DFT results

DFT-r2SCAN gives Sr2Th3Sn3C (P63/mcm) a computed VBM–CBM gap of 0.00 eV. DFT-HSE06 predicts that Th4MnFe3Si4 (P-42m) has a computed VBM–CBM gap of 0.00 eV. DFT-r2SCAN predicts that CeCuSb (P63/mmc) has a computed VBM–CBM gap of 0.00 eV. G0W0 with spin-orbit coupling gives Zn3AlAsSe3 (C2221) a computed VBM–CBM gap of 2.62 eV. DFT-HSE06 predicts that Ca4Bi9CdSbO30 (P3) has a computed VBM–CBM gap of 2.39 eV. DFT-r2SCAN predicts that Chevrel phase CdMo6S8 has a computed VBM–CBM gap of 0.00 eV. In experiments on it, the band gap is 0 eV (Chevrel, a metal, no gap). DFT-HSE06 gives CsRbIn2Te4 (P4/nbm) a computed VBM–CBM gap of 1.87 eV. r2SCAN+rVV10 gives rocksalt indium(II) selenide a computed VBM–CBM gap of 0.00 eV. In experiments on InSe (R3m), the band gap is 1.22 eV (modulated reflectance at room temperature). DFT-r2SCAN predicts that WMoO6 (P-1) has a computed VBM–CBM gap of 2.02 eV. DFT-HSE06 predicts that ZnSiP2 (zinc silicon diphosphide) (Pna21) has a computed VBM–CBM gap of 2.21 eV. When ZnSiP2 (I-42d) is measured, the band gap is 2.08 eV (300 K, pseudodirect, reflectance spectra). DFT-HSE06 gives K3SrCaY3Mn4O16 (Cm) a computed VBM–CBM gap of 1.59 eV. DFT-HSE06 predicts that AgZn2AlTe4 (I-42m) has a computed VBM–CBM gap of 2.08 eV.